First-principles data

HSE06 hybrid DFT run on Pb₇S₂Se₂Te₃ (No. 12), neutral Li in an interstitial position, 42-atom cell finished: calculated widest gap near the Fermi level = 0.835 eV, calculated gap between filled and empty levels = 0.000 eV
HSE12s run on NiSe₂V₂O₁₀ (No. 2), neutral Se vacancy, 30-atom cell finished: calculated widest gap near the Fermi level = 1.432 eV, calculated gap between filled and empty levels = 1.432 eV, net spin moment of the cell = 2 μB, largest spin moment on one atom = 1.632 μB
DFT-LDA run on Sc4C3 (I-43d), In substituting for Sc, 1 in 16 finished: calculated widest gap near the Fermi level = 0.328 eV, calculated gap between filled and empty levels = 0.328 eV
DSH run on zircon-type LaVO₄ finished: calculated widest gap near the Fermi level = 6.303 eV, calculated gap between filled and empty levels = 6.303 eV [observed: LaVO4 (monoclinic monazite, P21/c): band gap 3.5 eV (powder)]
DD-r²SCANH run on MgGeO₃ ilmenite, Se substitutional on Ge, 1 in 8 finished: calculated widest gap near the Fermi level = 5.396 eV, calculated gap between filled and empty levels = 5.396 eV [observed: undoped MgGeO3 (Pbca): optical gap 5.68 eV (polycrystal, 295 K, diffuse reflectance)]
DFT-LDA run on Ba2VN3 (Cmce), As substituting for N (site 2 of 3), 1 in 12 finished: calculated widest gap near the Fermi level = 1.133 eV, calculated gap between filled and empty levels = 1.133 eV
HSE06 hybrid DFT run on chalcopyrite CdSiAs₂, S substitutional on As, 1 in 16 (remark: doubtful: a missing or small moment may come from starting with too little spin, or none) finished: calculated widest gap near the Fermi level = 1.101 eV, calculated gap between filled and empty levels = 0.000 eV [observed: undoped CdSiAs2 (I-42d): band gap 1.6 eV]
r²SCAN0 run on MgCd₅Se₆ (No. 146), Te substitutional on Se (site 2 of 4), 1 in 12 finished: calculated widest gap near the Fermi level = 2.701 eV, calculated gap between filled and empty levels = 2.701 eV